First-principles data

Crystal  Symmetry  Method  Remark  Energy of formation [eV per atom]  experiment
alpha-ZrSi  Pnma  MS2  -  -0.9  formation enthalpy -37 kcal/mol (FeB type, 298 K)
LiInS2  Pna21  PBE0  -  -1.1  -
LiF  Fm-3m  GGA-PBEsol  -  -3.0  formation enthalpy -616 kJ/mol (rock salt)
KAg2PS4  I-42m  vdW-DF2  -  -0.6  -
CdCl2-type NiCl2  -  r2SCAN meta-GGA  -  -1.1  formation enthalpy -305.5 kJ/mol (CdCl2 type)
Cu4KAsS4  P21  r²SCAN0  -  -0.6  -
Ti5Sr2Ba3O15  C2/m  HSE06+D3  -  -3.4  -
Ca5B3O9F  Cm  revPBE  -  -2.9  -
1T-CrTe2  P-3m1  optB88-vdW  -  -0.2  -
CuBaSF  P4/nmm  GGA-PBE  -  -2.1  -
TbPO4  I41/amd  B3LYP  -  -3.3  formation enthalpy -1969 kJ/mol (powder, 298.15 K, oxide-melt solution calorimetry)
rock-salt LaS  Fm-3m  GGA-PBE  -  -2.2  formation enthalpy -109 kcal/mol (298 K)
Sb2O5  C2/c  HSEsol  -  -1.3  formation enthalpy -971.9 kJ/mol (298 K, Barin thermochemical tables)
Sn2Na3ClF6  R-3c  rVV10  -  -2.5  -
c-Zr3N4  I-43d  revTPSS  -  -1.6  -
LaOs2  P63/mmc  BLYP  -  -0.2  -
AlB2-type LuB2  -  optB88-vdW  -  -0.7  -
GaCl3  C2/m  BLYP  it relaxed far from the starting structure  -1.2  formation enthalpy -525 kJ/mol (298 K, thermochemical tables)
SnIrZr  P-62c  rVV10  -  -0.7  -
zabuyelite (Li2CO3)  C2/c  rVV10  -  -2.0  formation enthalpy -1215 kJ/mol (monoclinic, 298 K)
wurtzite CdS  P63mc  GGA-PBEsol  -  -0.6  formation enthalpy -162 kJ/mol (α (hexagonal), 298 K)
perovskite SrGeO3  -  r²SCAN+rVV10  -  -2.5  -
β-NaFeO2-type ZnGeN2  -  LAK  -  -0.3  -
alpha-VNaO3  C2/c  HSE06 hybrid DFT  -  -2.4  formation enthalpy -1145.8 kJ/mol (298 K)